## Heusler YCu2In
HSE12s results
lowest optical phonon at the zone centre (negative if imaginary): 108.5 cm⁻¹

## CuGaSiSe4 (#82)
PET-MAD-S 1.6 (machine-learned potential) results
lowest optical phonon at the zone centre (negative if imaginary): 72.16 cm⁻¹
mean lattice thermal conductivity at 300 K: 6.821 W/(m K)
lattice thermal conductivity across the c axis at 300 K: 6.261 W/(m K)
lattice thermal conductivity along the c axis at 300 K: 7.941 W/(m K)
mean lattice thermal conductivity at 300 K with a single isotope of each element: 6.931 W/(m K)

## NbAuAl (#187)
HSE06 results
lowest optical phonon at the zone centre (negative if imaginary): 85.81 cm⁻¹

## gamma-tellurium dioxide, [010]–[001] shear strain: +3%
N12 results
lowest optical phonon at the zone centre (negative if imaginary): 57.71 cm⁻¹
mean electronic relative permittivity: 4.715
long-wavelength refractive index (mean over directions): 2.171
experiment: unstrained TeO2 (P41212): refractive index 2.27 (at 633 nm); unstrained TeO2 (alpha, tetragonal paratellurite, P41212): electronic permittivity 5.38 (single crystal, along c, 300 K, FT-IR reflectance)

## HfTi2Al4 (#139)
HSE06 results
lowest optical phonon at the zone centre (negative if imaginary): 103.1 cm⁻¹

## NbMo (#38)
SevenNet-0 (machine-learned potential) results
lowest optical phonon at the zone centre (negative if imaginary): 86.12 cm⁻¹

## BeHg4Te5 (#82)
PBEsol results
lowest optical phonon at the zone centre (negative if imaginary): 27.56 cm⁻¹

## Na2Sb2STe2Se (#1)
r2SCAN results
lowest optical phonon at the zone centre (negative if imaginary): 40.23 cm⁻¹

## NiCu3Ag2 (#164)
EAM (force field) results
lowest optical phonon at the zone centre (negative if imaginary): 42.51 cm⁻¹

## CsHO (Cmc21), +1.5% biaxial strain in the (001) plane
r2SCAN+D3(BJ) results
lowest optical phonon at the zone centre (negative if imaginary): 52.68 cm⁻¹
mean electronic relative permittivity: 2.788
long-wavelength refractive index (mean over directions): 1.670

## CsNbO3 (R3m)
SevenNet-l3i5 (machine-learned potential) results
lowest optical phonon at the zone centre (negative if imaginary): 141.5 cm⁻¹

## RbCa2Cl5 (Immm)
r2SCAN results
lowest optical phonon at the zone centre (negative if imaginary): 43.88 cm⁻¹

## BaB2HfO6 (R-3)
r2SCAN results
lowest optical phonon at the zone centre (negative if imaginary): 75.67 cm⁻¹
mean electronic relative permittivity: 3.196
long-wavelength refractive index (mean over directions): 1.788
birefringence (extraordinary less ordinary index): -0.133

## HfSc3Ta4Ga4 (#107)
r2SCAN results
lowest optical phonon at the zone centre (negative if imaginary): 58.18 cm⁻¹

## Pb2ZnSeTe2 (#119)
PET-MAD-S 1.6 (machine-learned potential) results
lowest optical phonon at the zone centre (negative if imaginary): -35.36 cm⁻¹

## CdSbP (C2), +1.5% uniaxial strain along [100], other dimensions held
LDA results
lowest optical phonon at the zone centre (negative if imaginary): 46.94 cm⁻¹

## CdHg3O4 (Pm), +1% biaxial strain in the (010) plane
rVV10 results
lowest optical phonon at the zone centre (negative if imaginary): 42.24 cm⁻¹

## molybdenum diarsenide (#187), in the unit cell of CrAs2
r2SCAN results
lowest optical phonon at the zone centre (negative if imaginary): 191.5 cm⁻¹

## BaBi2Al2O7 (#155), under biaxial strain of +1.5% in the (0001) plane, other dimensions fixed
MACE-MPA-0 (machine-learned potential) results
lowest optical phonon at the zone centre (negative if imaginary): -36.43 cm⁻¹

## ordered SnS0.2Te0.8 (#166)
r2SCAN results
lowest optical phonon at the zone centre (negative if imaginary): -68.10 cm⁻¹

## 1T-silicon ditelluride, uniaxial [11-20] strain of -1%
optB88-vdW results
lowest optical phonon at the zone centre (negative if imaginary): 84.51 cm⁻¹

## Mg4NiRh (Cmmm), -3% biaxial strain in the (010) plane
HSE06 results
lowest optical phonon at the zone centre (negative if imaginary): 144.7 cm⁻¹

## NaCa2PO (P4/mmm)
LDA results
lowest optical phonon at the zone centre (negative if imaginary): 95.06 cm⁻¹

## NaMgIrH6 (#216)
r2SCAN results
lowest optical phonon at the zone centre (negative if imaginary): 134.4 cm⁻¹
mean electronic relative permittivity: 3.970
long-wavelength refractive index (mean over directions): 1.992
birefringence (extraordinary less ordinary index): 0.000

## Bi4As2Se3 (#164), -3% [1-100] uniaxial strain, lateral dimensions fixed
r2SCAN+D3(BJ) results
lowest optical phonon at the zone centre (negative if imaginary): 20.22 cm⁻¹

## AgAl7 (#123)
PBEsol results
lowest optical phonon at the zone centre (negative if imaginary): 72.40 cm⁻¹

## TaVWRu (#99), uniaxial [110] strain of -4.5%
PBEsol results
lowest optical phonon at the zone centre (negative if imaginary): 106.7 cm⁻¹

## AlRuGa (#63)
HSEsol results
lowest optical phonon at the zone centre (negative if imaginary): 143.2 cm⁻¹

## Ga2AlBP4 (#160), in the unit cell of Ga2AlBAs4
r2SCAN results
lowest optical phonon at the zone centre (negative if imaginary): 73.34 cm⁻¹

## Rb2SO2F4 (#139)
r2SCAN+D3(BJ) results
lowest optical phonon at the zone centre (negative if imaginary): 90.22 cm⁻¹
mean electronic relative permittivity: 2.128
long-wavelength refractive index (mean over directions): 1.459
birefringence (extraordinary less ordinary index): 0.001

## PtPb2 (#225), in the unit cell of PtIn2
PBEsol results
lowest optical phonon at the zone centre (negative if imaginary): 130.2 cm⁻¹

## BaLaPd2P2 (P-3m1)
PET-MAD-S 1.6 (machine-learned potential) results
lowest optical phonon at the zone centre (negative if imaginary): 73.23 cm⁻¹